r²SCAN+rVV10 predicts that Al5Sr4Na3 (P63/mmc) has a calculated band gap of 0.0 eV.
PBEsol gives Sc4C2As (Cmcm) a density of 4.23 g/cm³, an energy above competing phases of -11 meV/atom and a states at Fermi level of 0.39 per eV per atom.
r2SCAN gives PbLi2GeS4 (I-42m) a density of 4.18 g/cm³, an energy above competing phases of -14 meV/atom and a cohesive energy of 3.66 eV/atom. As measured, PbLi2GeS4 (I-42m) has a density of 4.244 g/cm³ (tetragonal, 173 K, calculated from X-ray cell).
r2SCAN gives the (101) surface plane of NiY5S4 (C2/m) an adsorption energy of whole NH3 in r2SCAN of -0.97 eV.
G0W0@r²SCAN predicts that MgZn2O3 (Imm2) (against: water) has a calculated band gap by G0W0 of 3.83 eV. Measurements on MgZn2O3 (alloy, P63mc) find a band gap of 3.99 eV (film, optical transmission).
r2SCAN predicts that Cu8Pt(BC4N4)7(CN)4 (P-42m) has a shear modulus of 6 GPa and a Young's modulus of 19 GPa.
r2SCAN predicts that FeNbB (P-62m) has a volume of 11 Å³/atom. In the lab, FeNbB (P-62m) shows a volume of 11.22 Å³/atom (diffraction).
HSE06, as a correction to r²SCAN+rVV10 gives the (110) surface of Bi2MoO6 (C2/m) (remark: about 1.1 eV more on a face of like energy; the crystal distorts in a learned potential) an ionisation energy by HSE06 of 6.55 eV and an electron affinity by HSE06 of 4.04 eV.
band alignment (HSE06, as a correction to r²SCAN+rVV10) predicts that the (110) surface plane of zinc blende ZnS (F-43m) has a limiting barrier from GaAs by HSE06 of 0.50 eV, a barrier for holes from GaAs by HSE06 at the most stable face of 1.47 eV and a barrier for electrons from GaAs by HSE06 at the most stable face of 0.50 eV.
r2SCAN predicts that Co4FeThSi3 (P4/mmm) has a bulk modulus of 180 GPa.
r²SCAN+rVV10 predicts that AgGaTe2 (I-42d) has an elongation of the equilibrium shape of 1.13, a flatness of the equilibrium shape of 1, a share of the equilibrium shape on its main form of face of 46 %, a mean surface energy of the equilibrium shape of 0.42 J/m², a formation energy of a 5 nm particle of -0.199 eV per atom and a sphericity of the equilibrium shape of 0.93.
r2SCAN gives ZrHf4C4 (C2/m) a volume of 14 Å³/atom.